Calculated properties

According to HSE06, Mn₂Ag₂AsS₆ [No. 5] has an electronic DOS in a window of about ±0.4 eV centered on the Fermi energy of 0.192 states/eV per atom and a spin polarization P close to the Fermi level of 98.06 %.
According to BEEF-vdW, TaAlSi [P21/m] (+0.75% biaxial strain in the (010) plane) has an electronic DOS in a window of about ±0.4 eV centered on the Fermi energy of 0.372 states/eV per atom.
According to r2SCAN, spinel MgV₂O₄ [No. 227] (remark: not the ground state) has an electronic DOS in a window of about ±0.4 eV centered on the Fermi energy of 0.512 states/eV per atom, a spin polarization P close to the Fermi level of 99.58 % and a maximum local spin moment of 1.850 μB. As measured, MgV2O4 (Fd-3m) has an ordered moment of 0.47 μB (for V, the component along c, at a low temperature, by neutron diffraction, on a single crystal).
At the PBEsol level, La₃Cu [No. 62] shows an electronic DOS in a window of about ±0.4 eV centered on the Fermi energy of 1.285 states/eV per atom and a total-energy difference E − E_Cmcm of 25.58 meV per atom.
At the LDA level, Sn₅SSe₅Te₄ [No. 156] (+2% biaxial strain in the (0001) plane) shows an electronic DOS in a window of about ±0.4 eV centered on the Fermi energy of 0.330 states/eV per atom.
According to PBEsol+SOC, CrPt5P [P4/mmm] (spins alternating (110) planes) has an electronic DOS in a window of about ±0.4 eV centered on the Fermi energy of 0.746 states/eV per atom, a maximum local spin moment of 2.938 μB, a maximum absolute local orbital moment of 0.173 μB and an E − E(FM start) of 80.31 meV per Cr atom.
According to HSE06, Pt₂Al [No. 62] has an electronic DOS in a window of about ±0.4 eV centered on the Fermi energy of 0.265 states/eV per atom.
According to PBEsol, Ru₂Co₃Si₁₀ [No. 166] (at 2.5 GPa) has an electronic DOS in a window of about ±0.4 eV centered on the Fermi energy of 0.354 states/eV per atom.
According to r2SCAN, Rh₂Pt₄In₇Sn [No. 6] (+1.6% uniaxial strain along [100]) has an electronic DOS in a window of about ±0.4 eV centered on the Fermi energy of 0.477 states/eV per atom, a strain-induced change in total energy of 0.502 meV per atom and an applied uniaxial stress (σ > 0 for tension) of 0.499 GPa.
At the mBEEF level, In6AlSb3As4 [R3m] (remark: doubtful) shows an electronic DOS in a window of about ±0.4 eV centered on the Fermi energy of 0.480 states/eV per atom.
At the WC level, Cs₂KVBr₆ [No. 225] (spins ferromagnetic) (remark: doubtful: the average over energy may be far from the value at the Fermi level itself, and can even change the other way) shows an electronic DOS in a window of about ±0.4 eV centered on the Fermi energy of 0.412 states/eV per atom.
At the PBEsol level, Mn4Rh4CoIr3Si4 [P-43m] shows an electronic DOS in a window of about ±0.4 eV centered on the Fermi energy of 0.567 states/eV per atom, a spin polarization P close to the Fermi level of -9.74 % and a maximum local spin moment of 3.524 μB.